DFT results

TiMoN<sub>2</sub> [#156]
functional: LAK
average DOS within approximately ±0.2 eV of the Fermi level: 0.379 states/eV per atom
mean Fermi speed: 2.438 10⁵ m/s

Ni<sub>2</sub>AuAg [#25]
functional: DFT (PBEsol)
average DOS within approximately ±0.2 eV of the Fermi level: 1.173 states/eV per atom
mean Fermi speed: 2.360 10⁵ m/s
spin polarization near the Fermi level: -60.73 %
largest local magnetic moment (spin contribution): 0.361 μ_B

PbTiGe<sub>2</sub> [#25], in the PbSiGe<sub>2</sub> lattice
functional: RPBE
average DOS within approximately ±0.2 eV of the Fermi level: 0.555 states/eV per atom
mean Fermi speed: 2.535 10⁵ m/s

BaMnPBi [#139], [001] axis strained uniaxially by -1.5%
functional: DFT (PBE)
remark: not the ground state
average DOS within approximately ±0.2 eV of the Fermi level: 0.673 states/eV per atom
spin polarization near the Fermi level: -14.59 %
largest local magnetic moment (spin contribution): 3.392 μ_B
E(ε) − E(0): 1.315 meV/atom
longitudinal stress in uniaxial tension (+) or compression (−): -0.885 GPa

ordered Nb<sub>0.5</sub>Ta<sub>0.5</sub>W [#10], under biaxial strain of -2.4% in the (001) plane
functional: DFT-LDA
average DOS within approximately ±0.2 eV of the Fermi level: 0.637 states/eV per atom
mean Fermi speed: 6.230 10⁵ m/s

CoPt<sub>2</sub>NiSi<sub>4</sub> [#6]
functional: WC
average DOS within approximately ±0.2 eV of the Fermi level: 0.253 states/eV per atom

ScGa<sub>3</sub>B<sub>3</sub> [#160], in the GdGa<sub>3</sub>B<sub>3</sub> lattice
functional: DFT (r2SCAN)
average DOS within approximately ±0.2 eV of the Fermi level: 0.402 states/eV per atom

scandium (Sc) [#229]
functional: DFT (r2SCAN)
average DOS within approximately ±0.2 eV of the Fermi level: 2.256 states/eV per atom
mean Fermi speed: 2.370 10⁵ m/s

TaMoSe<sub>4</sub> [#187], [11-20] axis strained uniaxially by +1%
functional: PBE+D3(BJ)
average DOS within approximately ±0.2 eV of the Fermi level: 0.437 states/eV per atom

La<sub>2</sub>Cu<sub>2</sub>In [#127]
functional: DFT (PBE)
average DOS within approximately ±0.2 eV of the Fermi level: 0.775 states/eV per atom

Pt<sub>2</sub>PdGe<sub>2</sub> [#38], P = 2.5 GPa
functional: optB86b-vdW
average DOS within approximately ±0.2 eV of the Fermi level: 0.400 states/eV per atom

Pd2SiGe [Pmc21]
functional: DFT (PBE)
average DOS within approximately ±0.2 eV of the Fermi level: 0.279 states/eV per atom

Cu<sub>2</sub>ZnSiO<sub>4</sub> [#164]
functional: DFT (PBE)
average DOS within approximately ±0.2 eV of the Fermi level: 0.388 states/eV per atom

fcc nickel
functional: DFT (r2SCAN)
average DOS within approximately ±0.2 eV of the Fermi level: 1.263 states/eV per atom
mean Fermi speed: 3.458 10⁵ m/s
spin polarization near the Fermi level: -77.82 %
largest local magnetic moment (spin contribution): 0.766 μ_B
observed: ordered moment = 0.62 μB (for Ni, neutron scattering)

Mn<sub>6</sub>MgInC<sub>2</sub> [#225], FM state
functional: DFT-LDA
average DOS within approximately ±0.2 eV of the Fermi level: 1.002 states/eV per atom
spin polarization near the Fermi level: -38.16 %
largest local magnetic moment (spin contribution): 1.357 μ_B

Nb<sub>2</sub>Cr<sub>2</sub>CN [#99], [100] axis strained uniaxially by -3%
functional: DFT (PBEsol)
average DOS within approximately ±0.2 eV of the Fermi level: 0.397 states/eV per atom
E(ε) − E(0): 14.26 meV/atom
longitudinal stress in uniaxial tension (+) or compression (−): -14.02 GPa

C15 ZrV2 [Fd-3m], -1.2% biaxial strain in the (001) plane
functional: LDA+SOC
average DOS within approximately ±0.2 eV of the Fermi level: 1.997 states/eV per atom

Th<sub>2</sub>Sn<sub>3</sub>Bi<sub>3</sub> [#166], [0001] axis strained uniaxially by -1.5%
functional: DFT (r2SCAN)
remark: doubtful
average DOS within approximately ±0.2 eV of the Fermi level: 0.618 states/eV per atom

ordered NiP<sub>0.5</sub>As<sub>0.5</sub> [#187], under biaxial strain of +3% in the (0001) plane
functional: DFT (r2SCAN)
average DOS within approximately ±0.2 eV of the Fermi level: 0.509 states/eV per atom

Fe7Co [P-6m2]
functional: DFT (PBEsol)
average DOS within approximately ±0.2 eV of the Fermi level: 1.292 states/eV per atom
spin polarization near the Fermi level: 5.30 %
largest local magnetic moment (spin contribution): 0.683 μ_B

Ni2AlFe [P4/mmm], -1.5% uniaxial strain along [001]
functional: DFT (PBE)
average DOS within approximately ±0.2 eV of the Fermi level: 0.801 states/eV per atom
mean Fermi speed: 3.114 10⁵ m/s
spin polarization near the Fermi level: -52.53 %
largest local magnetic moment (spin contribution): 2.770 μ_B
E(ε) − E(0): 0.464 meV/atom
longitudinal stress in uniaxial tension (+) or compression (−): -0.851 GPa

MgGaCH [#123]
functional: DFT (PBE)
average DOS within approximately ±0.2 eV of the Fermi level: 0.120 states/eV per atom

SrFeNO<sub>2</sub> [#123]
functional: DFT (PBE)
average DOS within approximately ±0.2 eV of the Fermi level: 0.450 states/eV per atom
spin polarization near the Fermi level: -8.16 %
largest local magnetic moment (spin contribution): 2.069 μ_B

HfTi<sub>2</sub>NbN<sub>4</sub> [#10], under +2.25% shear between [100] and [010]
functional: DFT (PBEsol)
average DOS within approximately ±0.2 eV of the Fermi level: 0.430 states/eV per atom